DFT results

MnFeZn2 (space group Fm-3m) was studied in PET-OMat-S (machine-learned potential), where its formation energy equals 0.07 eV/atom.

Within r2SCAN, SnPt2Mg (space group I4/mmm, No. 139) is found to have a formation energy of -0.63 eV/atom.

Within PET-OMat-S (machine-learned potential), ZnNiP (space group I4/mmm) is found to have a formation energy of -0.33 eV/atom.

Within MS1, ordered Cd0.5Mg0.5Se0.25Te0.75 (space group R3m, No. 160) is found to have a formation energy of -0.77 eV/atom.

Within PBEsol, ordered Cd0.4Zn0.6S (space group R3m, No. 160) is found to have a formation energy of -0.73 eV/atom.

Within r2SCAN, TiMgO3 (space group Cmc21, No. 36) is found to have a formation energy of -3.16 eV/atom. When TiMgO3 (R-3) is measured, the formation enthalpy is -1570 kJ/mol (298 K, Kubaschewski's thermochemical tables).

Within LAK, ordered MgSi0.5Ge0.5O3 (space group C2/m, No. 12) (remark: doubtful: it includes the strain energy of another functional's geometry) is found to have a formation energy of -2.53 eV/atom.

Cu2CoLa (space group R3m, No. 160) was studied in WC, where its formation energy equals 0.03 eV/atom.

Within PET-OMat-S (machine-learned potential), Ti5C2N3 (space group P-6m2, No. 187) is found to have a formation energy of -0.95 eV/atom.

TaTi2ZrN4 (space group P2/m, No. 10) was studied in PBEsol, where its formation energy equals -1.70 eV/atom.

WTiBaO6 (space group P312, No. 149) was studied in PBEsol, where its formation energy equals -2.83 eV/atom.

AuRbH3 (space group I4/mmm, No. 139) was studied in BLYP, where its formation energy equals -0.23 eV/atom.

NbTiCN (space group R-3m, No. 166) was studied in r2SCAN+SOC, where its formation energy equals -1.24 eV/atom.

LaCsSTe (space group R3m, No. 160) was studied in PBEsol, where its formation energy equals -1.67 eV/atom.

Within BEEF-vdW, ordered Rb0.5Na0.5Br (space group P4/nmm, No. 129) is found to have a formation energy of -1.81 eV/atom.

Cd3LiRbO4 (space group Cm, No. 8) was studied in MACE-MPA-0 (machine-learned potential), where its formation energy equals -1.33 eV/atom.

Within vdW-DF, ordered Ru2NiAl1.5Ga1.5 (space group I4/mmm, No. 139) (remark: doubtful: it includes the strain energy of another functional's geometry) is found to have a formation energy of -0.38 eV/atom.

NaAlS2 (space group P-4m2) was studied in PBEsol, where its formation energy equals -1.15 eV/atom.

Within r2SCAN, Au2RaCl6 (space group Immm, No. 71) is found to have a formation energy of -1.20 eV/atom.

BaSr4N2Te2 (space group C2/m) was studied in HSE06, where its formation energy equals -1.07 eV/atom.

Within rev-vdW-DF2, AlRu2P (space group P4/mmm, No. 123) is found to have a formation energy of -0.55 eV/atom.

Within HSE06, GeO2 (space group Cc, No. 9) (remark: doubtful: it includes the strain energy of another functional's geometry) is found to have a formation energy of -1.73 eV/atom. When GeO2 (amorphous) is measured, the formation enthalpy is -129.08 kcal/mol.

Within r2SCAN, AuSr2P (space group Fm-3m, No. 225) is found to have a formation energy of -1.04 eV/atom.

Nb2LuYO8 (space group C2, No. 5) was studied in r2SCAN, where its formation energy equals -3.45 eV/atom.

Within LDA, Ca4Ir2InGaN2 (space group I4/mmm) is found to have a formation energy of -0.73 eV/atom.

Within PET-MAD-S 1.6 (machine-learned potential), Nb3Ta2HfC6 (space group P4mm, No. 99) is found to have a formation energy of -0.78 eV/atom.

Within r2SCAN+rVV10, Ni3Nb2Mg (space group P4/mmm, No. 123) is found to have a formation energy of -0.11 eV/atom.

In2Se (space group Cmcm, No. 63) was studied in r2SCAN+SOC, where its formation energy equals -0.40 eV/atom.

InCaSr2O (space group P4/mmm, No. 123) was studied in PBEsol, where its formation energy equals -1.39 eV/atom.

Ti2S3Te (space group Pmn21) was studied in rev-vdW-DF2, where its formation energy equals -1.36 eV/atom.

InMg5 (space group P4/mmm) was studied in r2SCAN, where its formation energy equals -0.03 eV/atom.

ordered Cd0.25Hg0.75S0.25Se0.25Te0.5 (space group Amm2, No. 38) was studied in r2SCAN, where its formation energy equals -0.31 eV/atom.